[HSE06 hybrid DFT] HfAgCuRb₂Te₄ (space group No. 21): longest Te bond length in the first coordination shell = 2.846 Å
[rev-vdW-DF2] Ga4Al4Te3SeS4 (space group P3m1), -4.5% uniaxial strain along [11-20], other dimensions held: ΔE vs. the undeformed cell = 16.39 meV per atom, uniaxial tensile stress (negative in compression) = -4.697 GPa
[HSE12s] RuV₂ (space group No. 139): theoretical bandgap = 0.00 eV
[EAM (force field)] AlPt₄ (space group No. 87) (remark: without LO-TO splitting): maximum zone-center phonon frequency (no LO-TO splitting) = 274 cm-1
[GGA-PBEsol] CuNi₂Pd₄Co (space group No. 99): average volume per atom = 12.7 Å³/atom
[GGA-PBEsol] GaFeCr₂N (space group No. 123), -1.2% biaxial strain in the (001) plane: strain along the (001) plane normal = 0.727 %
[SevenNet-0 (machine-learned potential)] NiPtCo₂N (space group No. 123), at 10 GPa: compression modulus = 282 GPa
[rev-vdW-DF2] Ga₅N₄Sb (space group No. 160), +1% biaxial strain in the (0001) plane, other dimensions held: DOS within ~0.2 eV of E_F = 0.133 states/eV per atom, ΔE vs. the undeformed cell = 2.693 meV per atom, average in-plane normal stress (+ tensile, − compressive) = 2.986 GPa
[HSE06 hybrid DFT] RbNbO₃ (rubidium niobate) (space group No. 160) (remark: doubtful: the cell is unstable against strain in DFT): elastic constant C11 = 190.3 GPa, elastic constant C12 = 57.73 GPa, elastic constant C13 = 24.47 GPa, elastic constant C33 = 193.2 GPa, elastic constant C44 = 18.45 GPa
[HSE06+BSE] α-krypton(II) fluoride: binding energy of the first direct exciton = 4.547 eV, excitation energy of the lowest-lying bright excitonic state = 4.547 eV
[HSE06 hybrid DFT] ZnCu₂CdSc₄ (space group No. 166), -0.75% biaxial strain in the (0001) plane: DOS within ~0.2 eV of E_F = 0.568 states/eV per atom, ΔE vs. the undeformed cell = 1.171 meV per atom, average in-plane normal stress (+ tensile, − compressive) = -1.401 GPa
[GGA-PBEsol] Ir₇V (space group No. 187): average volume per atom = 13.9 Å³/atom
[GGA-PBEsol] NiNb₂TiSi₄ (space group No. 6), on the lattice of TiW2NiSi4: DOS within ~0.2 eV of E_F = 0.387 states/eV per atom
[PET-OMat-S (machine-learned potential)] MoV₂TaO₆ (space group No. 146) (remark: doubtful: it relaxed to a cell whose proportions differ from the given one's by over 8%): polycrystalline shear modulus in the Voigt-Reuss-Hill approximation = 66.93 GPa, Hill Young's modulus E_H = 174.4 GPa, elastic constant C11 = 241.5 GPa, elastic constant C12 = 116.7 GPa, elastic constant C13 = 106.9 GPa, elastic constant C33 = 192.9 GPa
[GGA-PBEsol] Rh₃HfZr₂ (space group No. 71): theoretical bandgap = 0.00 eV
[DFT-LDA] Au₄Cr (space group No. 87): DOS within ~0.2 eV of E_F = 0.510 states/eV per atom, DOS spin polarization near E_F = 32.80 %, largest atomic spin magnetic moment = 3.419 μ_B; vs lab value: ordered moment 3.2 μB (Au4X structure, for Cr, literature magnetic measurement)